First-principles data

We ran rev-vdW-DF2 on B2NP (P-4m2, #115) (+2.4% biaxial strain in (001), no Poisson relaxation) and found that its conduction-band effective mass is 0.32 m₀.
When Y5ScN6 (C2/m, #12) is calculated with rev-vdW-DF2 (remark: doubtful: it includes the strain energy of another functional's geometry), the formation enthalpy is -2.00 eV atom⁻¹.
When ordered Ti1.5Zr1.5MoC4 (P3m1, #156) is calculated with HSE06, the mean atomic volume is 14.0 Å3/atom.
We ran r²SCAN on CsRb3C4N4 (Fmm2) and found that its formation enthalpy is -0.41 eV atom⁻¹.
When Mg3SSeTe (Cm, #8) is calculated with LDA (remark: doubtful: it includes the strain energy of another functional's geometry), the formation enthalpy is -1.17 eV atom⁻¹.
We ran HSE06 on NbIr2Pt (P4/mmm, #123) and found that its mean atomic volume is 14.9 Å3/atom.
When TiTaPtAl5 (P4/mmm, #123) is calculated with HSE06, the calculated E_gap is 0.00 eV.
When Ti4NiAu (P4/mmm, #123) is calculated with HSE06 (remark: without LO-TO splitting), the maximum zone-center phonon frequency (no LO-TO splitting) is 324 1/cm.
When Mn3Co4Ge2 (P-3m1, #164) is calculated with PBEsol+DMFT, the calculated E_gap is 0.00 eV.
When CaPd2PSi (I4mm, #107) (at the lattice parameters of CaPd2PAs) is calculated with HSE06, the density of states N(E) averaged over approximately EF ± 0.2 eV is 0.330 states/eV per atom.
When TlCu3O2 (P-3m1, #164) is calculated with HSE06 (remark: doubtful: two programs disagree under PBEsol), the calculated minimum direct band gap is 2.071 eV.
When ordered Mg0.2Cd0.8Se (I-4m2, #119) is calculated with r²SCAN, the elastic Debye temperature θD is 193.7 K.
We ran HSE06 on rock-salt InTe and found that its mean atomic volume is 30.1 Å3/atom. Measurements on it find a volume of 29.22 Å³/atom (diffraction).
When ordered Sr0.5Ca0.5Cl2 (Cmmm, #65) is calculated with GGA-PBEsol, the formation enthalpy is -2.49 eV atom⁻¹.
We ran r²SCAN on Co2NiGa (F-43m, #216) (remark: without LO-TO splitting) and found that its maximum zone-center phonon frequency (no LO-TO splitting) is 248 1/cm.
We ran GGA-PBEsol on In3Ga2AlN6 (Pmm2, #25) and found that its formation enthalpy is -0.38 eV atom⁻¹.
When BaCd2 (P6/mmm, #191) is calculated with optB88-vdW (remark: doubtful), the average vF is 4.391 10⁵ m/s.
We ran r²SCAN on LiSrP (P-6m2, #187) (+1.2% isotropic strain within the (11-20) plane) and found that its mean atomic volume is 23.0 Å3/atom.
When KRbIn2As2O (Cm, #8) is calculated with SOGGA, the calculated minimum direct band gap is 0.790 eV.
When YSc2InN4 (Pmm2, #25) is calculated with GGA-PBEsol, the calculated minimum direct band gap is 0.676 eV.
We ran r²SCAN on Mg2CdO3 (P-3m1, #164) and found that its calculated E_gap is 2.73 eV.
We ran GGA-PBEsol on ordered PbHf0.5Ti0.5O3 (Imm2, #44) (at a pressure of 8 GPa) (remark: without LO-TO splitting) and found that its maximum zone-center phonon frequency (no LO-TO splitting) is 845 1/cm.
When Mn3Si (Pm-3m, #221) is calculated with AM05, the density of states N(E) averaged over approximately EF ± 0.2 eV is 1.189 states/eV per atom, the average vF is 1.765 10⁵ m/s, the spin polarisation of the electronic states near the Fermi level is 57.85 % and the highest spin magnetic moment among all atomic sites is 1.671 μ_B. Experimentally, Mn3Si (Fm-3m) has an ordered moment of 0.19 μB (single crystal, for Mn, single-crystal neutron diffraction).
When NaGaSTe (Cc, #9) is calculated with r²SCAN, the min. optical phonon freq. at Γ (imag. as negative) is 44.47 1/cm, the average ε∞ is 5.332 and the zero-frequency electronic refractive index (directional average) is 2.309.
We ran r²SCAN on BeZn3S2Se2 (Amm2, #38) (remark: without LO-TO splitting) and found that its maximum zone-center phonon frequency (no LO-TO splitting) is 481 1/cm.
When Mg3In2O6 (R3m) is calculated with PET-MAD-S 1.6 (machine-learned potential), the min. optical phonon freq. at Γ (imag. as negative) is 60.24 1/cm.
We ran GGA-PBEsol on K3TeO3F3 (R3) and found that its stiffness matrix element C33 is 36.00 GPa, its stiffness matrix element C44 is 19.76 GPa, its Poisson's ratio (Voigt–Reuss–Hill average) is 0.289, its polycrystalline longitudinal sound velocity is 4.061 km/s, its polycrystalline shear wave velocity is 2.213 km/s and its elastic Debye temperature θD is 284.6 K.
When CaGe (Cmcm) (+3% biaxial strain in the (001) plane) is calculated with LDA, the min. optical phonon freq. at Γ (imag. as negative) is 80.31 1/cm.
When Ti3Ir2CuGaAl2 (Amm2, #38) is calculated with GGA-PBEsol, the formation enthalpy is -0.70 eV atom⁻¹.
We ran GGA-PBEsol on B3GaN4 (P3m1, #156) (remark: without LO-TO splitting) and found that its maximum zone-center phonon frequency (no LO-TO splitting) is 1216 1/cm.
When Ca3MgF8 (Immm, #71) (at the lattice parameters of MgCd3F8) is calculated with r²SCAN, the mean nearest-neighbour distance is 2.080 Å and the mean Ca-site bond distance (CN = 6) is 2.230 Å.
When Lu8Si5C (I-4, #82) (at the lattice parameters of Sc8Si5C) is calculated with HSE06, the density of states N(E) averaged over approximately EF ± 0.4 eV is 0.229 states/eV per atom.